Simulation summary

Q: What does r2SCAN+U give for γ-FeO(OH) (Cmc2₁, orthorhombic)?
A: The magnetization M is 0.00 Bohr magnetons per atom.

Task: estimate the PBE result for Ca2 Cr1 F6 (Imma, orthorhombic).
Answer: magnetization M 0.00 Bohr magnetons per atom

Task: estimate the r2SCAN+rVV10 result for As2 Ge1 Te4 (C2/m, monoclinic).
Answer: magnetization M 0.00 Bohr magnetons per atom

Q: What does r2SCAN give for Fe2 Ni1 Pt2 (Imm2, orthorhombic)?
A: The magnetization M is 1.58 Bohr magnetons per atom.

Task: estimate the r2SCAN result for In1 Li3 O3 (P3̄1c, trigonal).
Answer: magnetization M 0.00 Bohr magnetons per atom

Q: What does PBE+D3 give for Ca3 Li2 (R3̄m, rhombohedral)?
A: The magnetization M is 0.00 Bohr magnetons per atom.

Q: What does r2SCAN give for Cs1 Hf1 O3 Tl1 (Cmcm, orthorhombic)?
A: The magnetization M is 0.00 Bohr magnetons per atom.

Q: What does r2SCAN give for Nd1 Sb1 (Fm3̄m, cubic) (remark: 4f moments left out)?
A: The magnetization M is 0.00 Bohr magnetons per atom.
In the lab, it shows a saturation moment per atom of 1.405 μB (single crystal, in a saturating field, 1.8 K, high-field magnetization).